PBE0@PBE gives rhombohedral ordered CdSe0.5Te0.5 (R3m) a calculated largest spacing between adjacent energy levels near the Fermi level of 1.567 eV and a calculated HOMO-LUMO gap of 1.567 eV.
r2SCAN+D3(BJ) predicts that monoclinic Sn9Se16Cl2 (C2/m) (dopants on nearby sites) has a calculated largest spacing between adjacent energy levels near the Fermi level of 0.788 eV and a calculated HOMO-LUMO gap of 0.000 eV.
HSE06@PBE predicts that triclinic ordered K0.5Li0.5NbO3 (P1) has a calculated largest spacing between adjacent energy levels near the Fermi level of 5.974 eV and a calculated HOMO-LUMO gap of 5.974 eV.
revPBE gives a neutral Se vacancy in ZnCd3Se4 (P-43m) (32-atom cell) a calculated largest spacing between adjacent energy levels near the Fermi level of 1.510 eV and a calculated HOMO-LUMO gap of 1.510 eV.
HSE gives a neutral In-on-Ga antisite (In_Ga) in orthorhombic InGaAlAs3 (Imm2) (simulation box of 30 atoms) a calculated largest spacing between adjacent energy levels near the Fermi level of 1.251 eV and a calculated HOMO-LUMO gap of 1.251 eV.
LDA gives Te substituting for S (site 1 of 5) in Sn3S5Se (P3m1) (1 in 20) a calculated largest spacing between adjacent energy levels near the Fermi level of 0.608 eV and a calculated HOMO-LUMO gap of 0.608 eV.
LDA predicts that a neutral Se vacancy (site 1 of 7) in Mo4SSe7 (P3m1) (36-atom cell) has a calculated largest spacing between adjacent energy levels near the Fermi level of 0.257 eV and a calculated HOMO-LUMO gap of 0.257 eV.
GGA-PBE predicts that a Pb substitutional on Ag (Pb_Ag) in orthorhombic AgCuO (Cmme) (sublattice concentration 1/8) has a calculated largest spacing between adjacent energy levels near the Fermi level of 0.590 eV and a calculated HOMO-LUMO gap of 0.000 eV.
In experiments on Al2O3 (C2/m), the band gap is 7.4 eV (θ). HSE06@PBE predicts that theta-alumina has a calculated largest spacing between adjacent energy levels near the Fermi level of 6.285 eV and a calculated HOMO-LUMO gap of 6.285 eV.
optB88-vdW gives a neutral Zn-on-Te antisite (next to 4 Zn) in MgZn4Se3Te2 (Cm) (30-atom cell) a calculated largest spacing between adjacent energy levels near the Fermi level of 0.597 eV and a calculated HOMO-LUMO gap of 0.597 eV.
r²SCAN predicts that an As substitutional on Si (As_Si) (site 5 of 9) in rhombohedral ordered Ge0.1Si0.9 (R3m) (sublattice concentration 1/36) has a calculated largest spacing between adjacent energy levels near the Fermi level of 0.349 eV and a calculated HOMO-LUMO gap of 0.000 eV.
As measured, undoped LiF (rock-salt, Fm-3m) has a band gap of 14.0 eV (approximate). GGA-PBEsol predicts that Se substituting for F in LiF (Fm-3m) (1 in 16) has a calculated largest spacing between adjacent energy levels near the Fermi level of 4.875 eV and a calculated HOMO-LUMO gap of 0.688 eV.
PBE0@PBE predicts that monoclinic ordered Sn0.5Si0.5O2 (P2) has a calculated largest spacing between adjacent energy levels near the Fermi level of 5.171 eV and a calculated HOMO-LUMO gap of 5.171 eV.
Measurements on undoped SiO2 (amorphous) find a band gap of 8.9 eV (approximate). HSEsol predicts that a neutral Cu interstitial (Cu_i) in orthorhombic silica (Pna21) (simulation box of 24 atoms) (remark: doubtful) has a calculated largest spacing between adjacent energy levels near the Fermi level of 2.199 eV.
WC gives a Sb substitutional on Ca (Sb_Ca) in orthorhombic calcium hydride (sublattice concentration 1/8) a calculated largest spacing between adjacent energy levels near the Fermi level of 1.061 eV and a calculated HOMO-LUMO gap of 0.000 eV.
HSE06@PBE predicts that a Sb substitutional on S (Sb_S) (site 1 of 2) in orthorhombic lithium hydrosulfide (Pmc21) (sublattice concentration 1/8) has a calculated largest spacing between adjacent energy levels near the Fermi level of 1.957 eV, a calculated HOMO-LUMO gap of 1.082 eV, a cell spin magnetic moment of 1 μB and a max. atomic spin moment ms of 0.287 μB.
HSE06@PBE gives ZnAl2O4 spinel (Fd-3m) a calculated largest spacing between adjacent energy levels near the Fermi level of 5.998 eV and a calculated HOMO-LUMO gap of 5.998 eV.
GGA-PBEsol predicts that rhombohedral Na2SnWO6 (R-3) has a calculated largest spacing between adjacent energy levels near the Fermi level of 2.859 eV and a calculated HOMO-LUMO gap of 2.859 eV.
HSE06@PBE predicts that trigonal Cd2ZnS2Se (P3m1) has a calculated largest spacing between adjacent energy levels near the Fermi level of 1.589 eV and a calculated HOMO-LUMO gap of 1.589 eV.
Measurements on Ga1.5Al0.5O3 (alloy, monoclinic beta, C2/m) find a band gap of 5.15 eV (film, XPS energy loss onset). r²SCAN gives a neutral Al-on-Ga antisite (Al_Ga) (site 3 of 3) in rhombohedral ordered Ga1.5Al0.5O3 (R3) (simulation box of 40 atoms) a calculated largest spacing between adjacent energy levels near the Fermi level of 3.781 eV and a calculated HOMO-LUMO gap of 3.781 eV.
In experiments on W0.5Mo0.5S2 (alloy, P63/mmc), the band gap is 1.4 eV (photoluminescence at ambient conditions). rVV10 predicts that hexagonal ordered W0.5Mo0.5S2 (P-6m2) has a calculated largest spacing between adjacent energy levels near the Fermi level of 0.765 eV and a calculated HOMO-LUMO gap of 0.765 eV.
Measurements on AlAs (F-43m) find a band gap of 2.16 eV (approximate). PBE0 gives wurtzite aluminum arsenide (P63mc) a calculated largest spacing between adjacent energy levels near the Fermi level of 3.336 eV and a calculated HOMO-LUMO gap of 3.336 eV.
HSE06@PBE predicts that a Pb substitutional on Sn (Pb_Sn) in monoclinic zinc hexafluorostannate (Pm) (sublattice concentration 1/4) (remark: doubtful) has a calculated largest spacing between adjacent energy levels near the Fermi level of 2.766 eV.
GGA-PBE predicts that a neutral K monovacancy (V_K) in cubic ordered KMg0.5Zn0.5F3 (Fm-3m) (simulation box of 30 atoms) (remark: doubtful) has a calculated largest spacing between adjacent energy levels near the Fermi level of 5.707 eV and a calculated HOMO-LUMO gap of 0.000 eV.